Simulation summary

We ran rSCAN on LiYAuGa (F-43m) and found that its volume is 19.6 Å³/atom.
We ran LAK on lithium astatide (F$\bar{4}$3m) and found that its volume is 37.3 Å³/atom.
When HfNi$_{4}$Si$_{4}$Ta (Cmmm) (15 GPa) is calculated with HSE, the volume is 12.1 Å³/atom.
In the lab, SnTi2 (P63/mmc) shows a volume of 17.81 Å³/atom (diffraction). When SnTi$_{2}$ (I4/mmm) is calculated with r²SCAN, the volume is 18.2 Å³/atom.
When Zn4Cd2Te5Se (Cm) is calculated with PET-MAD-S 1.6 (machine-learned potential), the volume is 29.6 Å³/atom.
In the lab, unstrained Zn2SiO4 (R-3) shows a volume of 12.52 Å³/atom (diffraction). When Zn2SiO4-III (Pnma) (-0.5% biaxial strain in the (010) plane) is calculated with GGA-PBEsol, the volume is 12.3 Å³/atom.
When As$_{3}$Ga$_{2}$In$_{4}$PSb$_{2}$ (P1) is calculated with GGA-PBEsol, the volume is 27.7 Å³/atom.
Experimentally, LuNi4Sn (F-43m) has a volume of 14.18 Å³/atom (diffraction). When LuNi$_{4}$Sn (F$\bar{4}$3m) is calculated with GGA-PBEsol, the volume is 13.7 Å³/atom.
When MoS$_{4}$Zr (Pm) is calculated with rVV10, the volume is 20.3 Å³/atom.
In the lab, CuAlS2 (I-42d) shows a volume of 18.38 Å³/atom (diffraction). When chalcopyrite copper aluminum sulfide is calculated with TM, the volume is 18.1 Å³/atom.
We ran PET-OMat-S (machine-learned potential) on Cl$_{5}$CrLi$_{2}$O (Cm) and found that its volume is 23.1 Å³/atom.
When SnGe (F-43m) (+4.5% biaxial strain in the (001) plane) is calculated with TM (remark: doubtful: the differences between the cells may be largely numerical noise or rounding), the volume is 29.3 Å³/atom.